DFT results

[GFN1-xTB (tight binding)] Si2CGe in Cm: DOS within ~0.2 eV of E_F = 0.050 states/eV per atom
[r2SCAN+SOC] In₂GaP₂Sb in I4mm, constrained to the In₂GaAs₂Sb lattice: DOS within ~0.2 eV of E_F = 0.549 states/eV per atom
[GGA-PBEsol] Na₂CdPb in F4̄3m: DOS within ~0.2 eV of E_F = 0.180 states/eV per atom
[GGA-PBEsol] WC-type NbN: DOS within ~0.2 eV of E_F = 0.127 states/eV per atom
[GGA-PBE] InAuSb2 in P3m1: DOS within ~0.2 eV of E_F = 0.530 states/eV per atom, mean carrier speed at the Fermi energy = 6.475 10⁵ m/s
[r²SCAN] T-La2CuO4 in I4/mmm, +2% uniaxial strain along [001]: DOS within ~0.2 eV of E_F = 0.134 states/eV per atom, ΔE vs. the undeformed cell = 3.419 meV atom⁻¹, uniaxial tensile stress (negative in compression) = 4.202 GPa
[RPBE] In₂Au₃Sb₅ in R3m: DOS within ~0.2 eV of E_F = 0.656 states/eV per atom
[LDA+U] La₂NiO₄ in I4/mmm, at 2 GPa: DOS within ~0.2 eV of E_F = 0.522 states/eV per atom, spin polarization near E_F = -61.03 %, largest single-site spin moment (m_max) = 0.888 Bohr magnetons; vs experiment: La2NiO4 (P42/ncm) at ambient pressure: ordered moment 1.7 μB (for Ni, roughly)
[r2SCAN+rVV10] 1T-TaSe₂, under biaxial strain of -1% in the (0001) plane: DOS within ~0.2 eV of E_F = 0.485 states/eV per atom, mean carrier speed at the Fermi energy = 5.512 10⁵ m/s, ΔE vs. the undeformed cell = 2.377 meV atom⁻¹, mean in-plane stress (negative in compression) = -1.751 GPa
[GGA-PBEsol] AgInAu2Sn in P3m1: DOS within ~0.2 eV of E_F = 0.355 states/eV per atom
[GGA-PBE] CuPtMn2 in F-43m (remark: not the ground state; doubtful): DOS within ~0.2 eV of E_F = 0.563 states/eV per atom, spin polarization near E_F = 36.24 %
[RPBE] CuSn₄ in Ccce, (001)-plane biaxial strain: +2%, cell clamped out of plane (remark: doubtful): DOS within ~0.2 eV of E_F = 0.471 states/eV per atom
[r²SCAN] CoAgAl in I4mm, +1.6% strain along [001], no Poisson relaxation (remark: doubtful): DOS within ~0.2 eV of E_F = 0.458 states/eV per atom
[PW91] TiFe in Pm-3m, at 2 GPa (remark: doubtful): DOS within ~0.2 eV of E_F = 0.304 states/eV per atom
[r²SCAN] CsLiCuF₄ in P4/mmm: DOS within ~0.2 eV of E_F = 0.100 states/eV per atom, spin polarization near E_F = -100 %, largest single-site spin moment (m_max) = 0.762 Bohr magnetons
[rev-vdW-DF2] 1T-PtSe₂: DOS within ~0.2 eV of E_F = 0.282 states/eV per atom, mean carrier speed at the Fermi energy = 4.409 10⁵ m/s, G_VRH = 37.12 GPa, Young's modulus E in the Hill approximation = 92.29 GPa, C11 = 176.8 GPa, C12 = 58.38 GPa
[PW91] CoCu₂Al₃ in P4/mmm: DOS within ~0.2 eV of E_F = 0.313 states/eV per atom, spin polarization near E_F = -16.62 %, largest single-site spin moment (m_max) = 0.517 Bohr magnetons
[LAK] Zr₂Ag in I4/mmm, at 3 GPa: DOS within ~0.2 eV of E_F = 0.540 states/eV per atom, mean carrier speed at the Fermi energy = 4.543 10⁵ m/s
[PBE+D4] SrZn₂Ag in P4/mmm: DOS within ~0.2 eV of E_F = 0.531 states/eV per atom, mean carrier speed at the Fermi energy = 5.156 10⁵ m/s
[revTPSS] Bi₂SbTe₃ in P3̄m1: DOS within ~0.2 eV of E_F = 0.616 states/eV per atom
[PW91] AgAlTe₂ in P3̄m1: DOS within ~0.2 eV of E_F = 0.167 states/eV per atom, mean carrier speed at the Fermi energy = 4.841 10⁵ m/s
[GGA-PBE] Ni₂ZnPb in Fm3̄m, constrained to the Ni₂ZnGe lattice: DOS within ~0.2 eV of E_F = 0.371 states/eV per atom, mean carrier speed at the Fermi energy = 8.246 10⁵ m/s, largest single-site spin moment (m_max) = 0.000 Bohr magnetons
[GGA-PBE] Li₄AgInSn₂ in R3̄m, -0.75% [112̄0] uniaxial strain: DOS within ~0.2 eV of E_F = 0.332 states/eV per atom, ΔE vs. the undeformed cell = 0.144 meV atom⁻¹, uniaxial tensile stress (negative in compression) = -0.273 GPa
[GGA-PBEsol] MgAg₂SnSe₄ in C2/m: DOS within ~0.2 eV of E_F = 0.352 states/eV per atom
[LDA] Os₂CdZn₄Ga in R3̄m, at 16 GPa: DOS within ~0.2 eV of E_F = 0.331 states/eV per atom
[PBE+D3(BJ)] AgGaSSe in R3m, constrained to the InGaSSe lattice: DOS within ~0.2 eV of E_F = 0.823 states/eV per atom, mean carrier speed at the Fermi energy = 3.361 10⁵ m/s
[GGA-PBEsol] MnGa₂PbO₆ in P6̄m2: DOS within ~0.2 eV of E_F = 0.152 states/eV per atom, spin polarization near E_F = -0.03 %, largest single-site spin moment (m_max) = 3.523 Bohr magnetons
[revPBE] Co₂PtPdSi₂ in P4̄m2: DOS within ~0.2 eV of E_F = 0.507 states/eV per atom
[PW91] AgCdO₂ in R3̄m: DOS within ~0.2 eV of E_F = 0.784 states/eV per atom, mean carrier speed at the Fermi energy = 3.533 10⁵ m/s
[GGA-PBE] Heusler Co2MnGa in Fm-3m: DOS within ~0.2 eV of E_F = 0.533 states/eV per atom, mean carrier speed at the Fermi energy = 1.967 10⁵ m/s, spin polarization near E_F = 76.00 %, largest single-site spin moment (m_max) = 2.611 Bohr magnetons; vs experiment: ordered moment 3 μB (L21, for Mn)
[r2SCAN+rVV10] PtPd₂Ni₃Si₃ in Amm2, [010]–[001] shear strain: +2.25%: DOS within ~0.2 eV of E_F = 0.238 states/eV per atom
[GGA-PBEsol] Ta₃C₂ in P6₃/mmc (remark: doubtful: the k-mesh, or the interpolation on it, may be too coarse): DOS within ~0.2 eV of E_F = 0.573 states/eV per atom